Calculated properties

We ran PBE+D3(BJ)+U on SrEu (space group Cmmm) (+1.5% shear strain between [010] and [001]) and found that its density of states within about 0.4 eV of the Fermi energy is 1.078 states/eV per atom and its max. atomic spin moment ms is 6.837 μ_B. When La2IrIn8 (space group P4/mmm) is calculated with optB88-vdW, the density of states within about 0.4 eV of the Fermi energy is 0.443 states/eV per atom. When IrIn6Si2O8 (space group Fm-3m, #225) is calculated with revTPSS (remark: doubtful), the density of states within about 0.4 eV of the Fermi energy is 0.143 states/eV per atom. When TiVCo2Si2 (space group Pmc21) is calculated with PBE, the density of states within about 0.4 eV of the Fermi energy is 0.785 states/eV per atom. We ran PBEsol on GeSi11C2 (space group R3m) (-2.4% biaxial strain in the (0001) plane) and found that its density of states within about 0.4 eV of the Fermi energy is 0.156 states/eV per atom, its E_strain is 11.11 meV per atom and its mean biaxial stress (tension positive) is -4.065 GPa. We ran revPBE on WMoAl10 (space group P312, #149) and found that its density of states within about 0.4 eV of the Fermi energy is 0.194 states/eV per atom. When WMo3Te8 (space group Pm, #6) (biaxially strained by +2% in the (001) plane) is calculated with r2SCAN+rVV10, the density of states within about 0.4 eV of the Fermi energy is 0.324 states/eV per atom. We ran r²SCAN on elemental iron (Fe) (space group I4/mmm, #139) (ε_biax = -1.5% in the (001) plane, all other strains zero) and found that its density of states within about 0.4 eV of the Fermi energy is 1.011 states/eV per atom, its max. atomic spin moment ms is 2.344 μ_B, its E_strain is 3.111 meV per atom and its mean biaxial stress (tension positive) is -4.503 GPa. In experiments on unstrained Fe (γ (fcc), Fm-3m), the ordered moment is 0.7 μB (for Fe, approximate, metastable γ-Fe at low temperature). We ran PBEsol on ThWB4 (space group Cmmm) and found that its density of states within about 0.4 eV of the Fermi energy is 0.304 states/eV per atom, its Hill shear modulus is 206.6 GPa, its Hill-averaged Young's modulus is 483.6 GPa, its ν_VRH is 0.171, its speed of sound (longitudinal, polycrystalline) is 6.751 km s⁻¹ and its S-wave velocity of the polycrystalline material is 4.255 km s⁻¹. When Ta2V3MoC6 (space group P3m1, #156) is calculated with r²SCAN, the density of states within about 0.4 eV of the Fermi energy is 0.458 states/eV per atom. When ZrWMo4N6 (space group P3m1, #156) is calculated with rev-vdW-DF2, the density of states within about 0.4 eV of the Fermi energy is 0.415 states/eV per atom. When Pd3As (space group I-4, #82) (biaxially strained by +2% in the (001) plane) is calculated with r²SCAN, the density of states within about 0.4 eV of the Fermi energy is 0.418 states/eV per atom, the E_strain is 4.136 meV per atom and the mean biaxial stress (tension positive) is 2.220 GPa. When HfNbN2 (space group C2/m) is calculated with PBEsol, the density of states within about 0.4 eV of the Fermi energy is 0.377 states/eV per atom. When AgAuNi2In8 (space group P422, #89) is calculated with PBE (remark: doubtful), the density of states within about 0.4 eV of the Fermi energy is 0.442 states/eV per atom. We ran r²SCAN on AlBP2 (space group P-6m2) (at 1.5 GPa) and found that its density of states within about 0.4 eV of the Fermi energy is 0.276 states/eV per atom. We ran PBE on TiRh2CuAl8 (space group Cmmm, #65) and found that its density of states within about 0.4 eV of the Fermi energy is 0.385 states/eV per atom. We ran PBE on W5MoN6 (space group P-6m2, #187) and found that its density of states within about 0.4 eV of the Fermi energy is 0.536 states/eV per atom. We ran PBEsol on sodium iridate (Na2IrO3) (space group C2/m, #12) and found that its density of states within about 0.4 eV of the Fermi energy is 0.484 states/eV per atom, its spin polarisation of the electronic states near the Fermi level is -38.61 % and its max. atomic spin moment ms is 0.598 μ_B. When it is measured, the ordered moment is 0.22 μB (single crystal, for Ir, single-crystal neutron diffraction). When PtNi7Si8 (space group Cm, #8) (uniaxially strained by +3% along [010]) is calculated with r2SCAN+rVV10, the density of states within about 0.4 eV of the Fermi energy is 0.267 states/eV per atom and the uniaxial stress σ (positive in tension) is 2.693 GPa. We ran LAK on Ge2Si9C (space group P3m1) (+1.6% biaxial strain in the (0001) plane) and found that its density of states within about 0.4 eV of the Fermi energy is 0.043 states/eV per atom. When LiNiO2 (space group Fd-3m) is calculated with r²SCAN, the density of states within about 0.4 eV of the Fermi energy is 0.474 states/eV per atom, the spin polarisation of the electronic states near the Fermi level is 99.92 % and the max. atomic spin moment ms is 0.965 μ_B. We ran PBE on HfVTiN3 (space group P-3m1, #164) (ordered, space group P-3m1, 0% unlike pairs) and found that its density of states within about 0.4 eV of the Fermi energy is 0.508 states/eV per atom. When MnTi2O4 (space group Fd-3m) (+1.5% uniaxial strain along [110]) is calculated with BLYP, the density of states within about 0.4 eV of the Fermi energy is 0.558 states/eV per atom, the spin polarisation of the electronic states near the Fermi level is -39.57 % and the max. atomic spin moment ms is 4.057 μ_B. We ran PBE on Ta8C5 (space group R-3m, #166) (uniaxially strained by +3% along [0001]) and found that its density of states within about 0.4 eV of the Fermi energy is 0.438 states/eV per atom, its E_strain is 11.55 meV per atom and its uniaxial stress σ (positive in tension) is 9.318 GPa.